Q: What does HSE06 give for CuZn₂AlTe₄ (space group Pmn2₁, #31)?
A: The calculated least direct gap is 2.24 eV.

Q: What does r2SCAN+U give for Mo2O3 (space group Immm)?
A: The density is 6.37 g/cm³.

Task: estimate the r2SCAN result for Al₂SiCN₂ (space group P3m1, #156).
Answer: energy of formation -1.15 eV per atom

Q: What does rev-vdW-DF2 give for HSi2O3Br (space group R3)?
A: The exfoliation energy is 8.4 meV/Å².

Q: What does PBEsol+DMFT at 600 K with a fixed double counting give for Fe₆Rh₂N (space group Cmmm, #65) (double counting: fixed, kelvin: 600)?
A: The magnetic ions' share of the states at the poorer edge of the gap by DMFT, taken as 0 if there is no gap or a wide band sets it is 0.0 % and the mean lasting moment of the Fe atoms by DMFT is 2.3 μB.

Q: What does r2SCAN+U+rVV10 give for PdCrCl₆ (space group C2/m, #12)?
A: The energy of formation is -0.99 eV per atom.

Task: estimate the PBE result for YAuSn (space group P6₃mc, #186).
Answer: net moment 0.00 μB per atom

Task: estimate the r2SCAN+rVV10 result for Sr2CuF6 (space group Cmce).
Answer: density 4.43 g/cm³, energy above competing phases 3 meV/atom and cohesive energy 4.96 eV/atom
Experimentally, Sr2CuF6 (P-4b2) has a density of 4.29 g/cm³ (powder, direct density measurement).

Q: What does r2SCAN give for NaAuIn2 (space group Cmcm)?
A: The volume is 23.1 Å³ per atom.

Q: What does r2SCAN give for EuPd₂Bi₂ (space group P4/nmm, #129)?
A: The largest atomic moment is 6.90 μB, the magnetisation is 0.00 T, the size of the spin polarisation at Fermi level is 0.0 % and the lead of parallel spins over the best other order is -7 meV per magnetic atom.

Task: estimate the r2SCAN result for InReO₄ (space group I4₁/a, #88).
Answer: volume 17.5 Å³ per atom

Q: What does r2SCAN give for Sc₃Ta₂N₄ (space group P-3m1, #164)?
A: The energy of formation is -1.82 eV per atom.

Task: estimate the PBE result for AgCdInI₆ (space group C2, #5).
Answer: net moment 0.00 μB per atom

Q: What does r2SCAN give for V₂Ni₇Ge (space group C2/m, #12)?
A: The excess of the states just below the Fermi level over those just above is -7 % and the density of states on the side that has fewer is 0.58 per eV per atom.

Task: estimate the r2SCAN+rVV10 result for KMo₂Br₇ (space group Fmm2, #42).
Answer: net moment 0.00 μB per atom

Task: estimate the r2SCAN result for SrRh₆As₄ (space group I4/mmm, #139).
Answer: volume 17.4 Å³ per atom
As measured, SrRh6As4 (P-6m2) has a volume of 15.66 Å³/atom (diffraction).

Q: What does HSE06 give for KCdP (space group P6₃/mmc, #194)?
A: The calculated band gap is 1.11 eV.

Task: estimate the PBE result for Cs₃LaF₆ (space group P2₁/c, #14).
Answer: volume 26.6 Å³ per atom

Q: What does r2SCAN give for Ta₄Co₅As₅ (space group I-4, #82)?
A: The density is 10.43 g/cm³, the energy above competing phases is -50 meV/atom and the cohesive energy is 5.43 eV/atom.

Task: estimate the r2SCAN result for lead monoselenide (PbSe) (space group P4/nmm, #129).
Answer: energy of formation -0.51 eV per atom
In the lab, PbSe (cubic, Fm-3m) shows a formation enthalpy of -100 kJ/mol, or -0.5182 eV/atom (298 K).

Q: What does HSE06 give for inverse spinel diiron nickel tetraoxide (space group Imma, #74)?
A: The largest atomic moment is 4.00 μB, the magnetisation is 0.32 T and the lead of parallel spins over the best other order is -197 meV per magnetic atom.
Experiment gives NiFe2O4 (inverse spinel, Fd-3m) an ordered moment of 4.86 μB (for Fe, tetrahedral A site, neutron diffraction). Experiment gives NiFe2O4 (spinel, Fd-3m) a saturation magnetisation of 0.339 T (298 K).

Task: estimate the r2SCAN result for GeV₄O₁₀ (space group P4₂/mnm, #136).
Answer: density 4.99 g/cm³ and cohesive energy 5.85 eV/atom

Task: estimate the HSE06 result for CuVO₃ (space group R3c, #161).
Answer: calculated least direct gap 1.42 eV

Q: What does PBE give for K₃PdAs (space group Cmcm, #63)?
A: The net moment is 0.00 μB per atom.

Task: estimate the r2SCAN result for lanthanum copper oxide (La₂CuO₄) (space group P6/mmm, #191).
Answer: net moment 0.14 μB per atom

Q: What does r2SCAN give for RbH2AsO4 (space group I-42d)?
A: The calculated least direct gap is 5.11 eV.

Q: What does r2SCAN+U+rVV10 give for FeInI₄Br (space group P1, #1)?
A: The volume is 40.1 Å³ per atom.

Task: estimate the r2SCAN+rVV10 result for TlCu3O4 (space group Fm-3m).
Answer: energy of formation -0.73 eV per atom

Q: What does r2SCAN+rVV10 give for Mn₅Fe₂S₈ (space group C2, #5)?
A: The energy of formation is -0.89 eV per atom.

Task: estimate the r2SCAN result for BaSb₂O₄ (space group P2₁, #4).
Answer: density 4.67 g/cm³, energy above competing phases 74 meV/atom and cohesive energy 4.55 eV/atom

Task: estimate the r2SCAN result for UHf₄N₅ (space group I4/m, #87).
Answer: density 13.94 g/cm³, energy above competing phases 80 meV/atom, cohesive energy 7.27 eV/atom and states at Fermi level 0.37 per eV per atom

Q: What does r2SCAN give for ScPt₂In (space group I4/mmm, #139)?
A: The volume is 17.5 Å³ per atom.